{"compound": "Mo4MnFeB4", "space_group": "P4/m", "system": "+1% biaxial strain in the (001) plane", "method": "DFT (PBEsol)", "lattice parameter a [Å]": 5.780, "lattice parameter c [Å]": 3.113, "volumetric mass density [g/cm3]": 8.586, "average distance from each atom to its closest neighbor [Å]": 2.132, "shortest center-to-vertex distance in the Fe coordination polyhedron [Å]": 2.334, "largest Fe–ligand distance in the first coordination shell [Å]": 2.334}
{"compound": "cobalt palladium silicide (CoPdSi4)", "space_group": "#166", "system": "-2% [0001] uniaxial strain", "method": "r2SCAN meta-GGA", "lattice parameter a [Å]": 3.872, "lattice parameter c [Å]": 38.82, "volumetric mass density [g/cm3]": 5.490, "average distance from each atom to its closest neighbor [Å]": 2.317, "shortest center-to-vertex distance in the Co coordination polyhedron [Å]": 2.211, "largest Co–ligand distance in the first coordination shell [Å]": 2.360}
{"compound": "NaLiAs2Se4", "space_group": "Cm", "method": "DFT (PBEsol)", "lattice parameter a [Å]": 5.592, "cell parameter along the b axis [Å]": 5.485, "lattice parameter c [Å]": 11.72, "volumetric mass density [g/cm3]": 4.590, "average distance from each atom to its closest neighbor [Å]": 2.470, "conventional unit-cell parameter β [degrees]": 93.86}
{"compound": "Gd-Pt-Ga compound Gd3Pt3Ga8", "space_group": "#71", "method": "PBE+U", "lattice parameter a [Å]": 4.262, "cell parameter along the b axis [Å]": 9.998, "lattice parameter c [Å]": 12.37}
{"compound": "AlB3N3P", "space_group": "#187", "method": "rev-vdW-DF2", "lattice parameter a [Å]": 3.097, "lattice parameter c [Å]": 12.68, "volumetric mass density [g/cm3]": 2.087, "average distance from each atom to its closest neighbor [Å]": 1.788}
{"compound": "ordered Ba3Si0.5Ge0.5O5", "space_group": "#121", "method": "r2SCAN meta-GGA", "lattice parameter a [Å]": 7.307, "lattice parameter c [Å]": 11.46, "volumetric mass density [g/cm3]": 5.888, "average distance from each atom to its closest neighbor [Å]": 2.141, "shortest center-to-vertex distance in the Si coordination polyhedron [Å]": 1.647, "largest Si–ligand distance in the first coordination shell [Å]": 1.647}
{"compound": "6H-SiC", "space_group": "#186", "method": "r2SCAN meta-GGA", "lattice parameter a [Å]": 3.078, "lattice parameter c [Å]": 15.10, "volumetric mass density [g/cm3]": 3.225, "average distance from each atom to its closest neighbor [Å]": 1.885, "measured": "a = 3.08, c = 15.07 Å (moissanite, 6 formula units per cell), density = 3.2 g/cm³ (α (6H))"}
{"compound": "Zr4CAs4", "space_group": "#139", "method": "DFT (PBEsol)", "lattice parameter a [Å]": 4.614, "lattice parameter c [Å]": 21.76, "volumetric mass density [g/cm3]": 4.851, "average distance from each atom to its closest neighbor [Å]": 2.504}
{"compound": "TiGe3O8", "space_group": "#12", "system": "+1% (010) biaxial strain", "method": "r2SCAN meta-GGA", "lattice parameter a [Å]": 9.003, "cell parameter along the b axis [Å]": 5.779, "lattice parameter c [Å]": 4.506, "volumetric mass density [g/cm3]": 5.578, "average distance from each atom to its closest neighbor [Å]": 1.891, "shortest center-to-vertex distance in the O coordination polyhedron [Å]": 1.875}
{"compound": "ordered Zn0.5Cd0.5Se0.5Te0.5", "space_group": "#156", "system": "-1% (11-20) biaxial strain", "method": "DFT (PBEsol)", "lattice parameter a [Å]": 4.262, "lattice parameter c [Å]": 21.02, "volumetric mass density [g/cm3]": 5.734, "average distance from each atom to its closest neighbor [Å]": 2.560, "shortest center-to-vertex distance in the Cd coordination polyhedron [Å]": 2.604, "largest Cd–ligand distance in the first coordination shell [Å]": 2.789}
{"compound": "cesium gold sulfide (Cs4Au6S5)", "space_group": "#157", "method": "DFT (PBEsol)", "lattice parameter a [Å]": 10.21, "lattice parameter c [Å]": 5.318, "volumetric mass density [g/cm3]": 6.476, "average distance from each atom to its closest neighbor [Å]": 2.620, "shortest center-to-vertex distance in the Cs coordination polyhedron [Å]": 3.489, "largest Cs–ligand distance in the first coordination shell [Å]": 4.441, "measured": "a = 10.243, c = 5.29 Å (diffraction)"}
{"compound": "lanthanum gallium oxide (LaGaO3)", "space_group": "#221", "method": "DFT (PBE)", "lattice parameter a [Å]": 3.916, "volumetric mass density [g/cm3]": 7.095, "average distance from each atom to its closest neighbor [Å]": 2.120, "shortest interatomic distance involving Ga [Å]": 1.958, "measured": "LaGaO3 (perovskite, Pnma): density = 7.208 g/cm³ (from unit-cell volume)"}
{"compound": "calcium lead tin oxide (CaPbSn2O6)", "space_group": "#123", "system": "P = 15 GPa", "method": "DFT (PBEsol)", "lattice parameter a [Å]": 3.944, "lattice parameter c [Å]": 7.890, "volumetric mass density [g/cm3]": 7.858, "average distance from each atom to its closest neighbor [Å]": 2.127, "shortest center-to-vertex distance in the Ca coordination polyhedron [Å]": 2.735, "largest Ca–ligand distance in the first coordination shell [Å]": 2.789}
{"compound": "gallium aluminum oxide (GaAlO3)", "space_group": "#8", "system": "+1% (001) biaxial strain", "method": "DFT (PBEsol)", "lattice parameter a [Å]": 12.16, "cell parameter along the b axis [Å]": 3.013, "lattice parameter c [Å]": 5.708, "volumetric mass density [g/cm3]": 4.736, "average distance from each atom to its closest neighbor [Å]": 1.832, "shortest center-to-vertex distance in the O coordination polyhedron [Å]": 1.780}
{"compound": "CoSb6Te2", "space_group": "P-62m", "system": "at 2 GPa", "method": "DFT-LDA", "lattice parameter a [Å]": 8.160, "lattice parameter c [Å]": 3.785, "volumetric mass density [g/cm3]": 7.948, "average distance from each atom to its closest neighbor [Å]": 2.850, "shortest center-to-vertex distance in the Te coordination polyhedron [Å]": 3.236, "largest Te–ligand distance in the first coordination shell [Å]": 3.261}
{"compound": "wurtzite MgS", "space_group": "P63mc", "system": "+1.6% biaxial strain in the (0001) plane", "method": "DFT (PBEsol)", "lattice parameter a [Å]": 4.090, "lattice parameter c [Å]": 6.294, "volumetric mass density [g/cm3]": 2.053, "average distance from each atom to its closest neighbor [Å]": 2.458, "shortest center-to-vertex distance in the S coordination polyhedron [Å]": 2.458, "largest S–ligand distance in the first coordination shell [Å]": 2.460, "measured": "unstrained MgS (Fm-3m): density = 2.66 g/cm³ (calculated from X-ray cell)"}
{"compound": "ordered Ge0.75Si0.25O2", "space_group": "#12", "system": "+0.75% [100] uniaxial strain", "method": "DFT (PBEsol)", "lattice parameter a [Å]": 8.790, "cell parameter along the b axis [Å]": 5.665, "lattice parameter c [Å]": 4.362, "volumetric mass density [g/cm3]": 5.717, "average distance from each atom to its closest neighbor [Å]": 1.828, "shortest center-to-vertex distance in the O coordination polyhedron [Å]": 1.786}
{"compound": "La2FeAlO6", "space_group": "P4/mmm", "method": "DFT (PBEsol)", "lattice parameter a [Å]": 3.779, "lattice parameter c [Å]": 7.621, "volumetric mass density [g/cm3]": 6.969, "average distance from each atom to its closest neighbor [Å]": 2.043}
{"compound": "tantalum titanium silicide (TaTi3Si4)", "space_group": "#47", "system": "+1.6% [100] uniaxial strain", "method": "DFT (PBEsol)", "lattice parameter a [Å]": 3.611, "cell parameter along the b axis [Å]": 4.302, "lattice parameter c [Å]": 7.493, "volumetric mass density [g/cm3]": 6.231, "average distance from each atom to its closest neighbor [Å]": 2.594, "shortest center-to-vertex distance in the Ti coordination polyhedron [Å]": 2.576}
{"compound": "sodium niobium oxide (NaNbO3)", "space_group": "#161", "method": "DFT-LDA", "lattice parameter a [Å]": 5.417, "lattice parameter c [Å]": 13.58, "volumetric mass density [g/cm3]": 4.731, "average distance from each atom to its closest neighbor [Å]": 1.980, "measured": "a = 5.481, c = 13.685 Å (12 K, neutron powder diffraction); NaNbO3 (orthorhombic, Pbcm): density = 4.55 g/cm³"}
{"compound": "corundum-type Cr2O3", "system": "+2.25% [11-20] uniaxial strain", "method": "DFT (PBEsol)", "lattice parameter a [Å]": 4.852, "lattice parameter c [Å]": 13.60, "volumetric mass density [g/cm3]": 5.391, "average distance from each atom to its closest neighbor [Å]": 1.941, "shortest center-to-vertex distance in the O coordination polyhedron [Å]": 1.940, "largest O–ligand distance in the first coordination shell [Å]": 2.003, "measured": "unstrained Cr2O3 (R-3c): a = 4.951, c = 13.566 Å; unstrained Cr2O3 (eskolaite, R-3c): density = 5.22 g/cm³"}
{"compound": "W-Ta-Ag compound WTaAg2", "space_group": "#44", "system": "P = 6 GPa", "method": "DFT (PBEsol)", "lattice parameter a [Å]": 2.996, "cell parameter along the b axis [Å]": 4.815, "lattice parameter c [Å]": 9.093, "volumetric mass density [g/cm3]": 14.70, "average distance from each atom to its closest neighbor [Å]": 2.656, "shortest center-to-vertex distance in the Ag coordination polyhedron [Å]": 2.717}
{"compound": "Sc2InN3", "space_group": "P4/mmm", "system": "+1.5% uniaxial strain along [001]", "method": "DFT (PBEsol)", "lattice parameter a [Å]": 3.185, "lattice parameter c [Å]": 13.89, "volumetric mass density [g/cm3]": 5.816, "average distance from each atom to its closest neighbor [Å]": 2.242, "shortest center-to-vertex distance in the N coordination polyhedron [Å]": 2.209, "largest N–ligand distance in the first coordination shell [Å]": 2.379}
{"compound": "ordered Mg0.75Zn0.25Se", "space_group": "#166", "system": "P = 6 GPa", "method": "DFT (PBEsol)", "lattice parameter a [Å]": 3.731, "lattice parameter c [Å]": 36.54, "volumetric mass density [g/cm3]": 5.137, "average distance from each atom to its closest neighbor [Å]": 2.627, "average distance from the Se site to its 6 nearest neighbors [Å]": 2.638}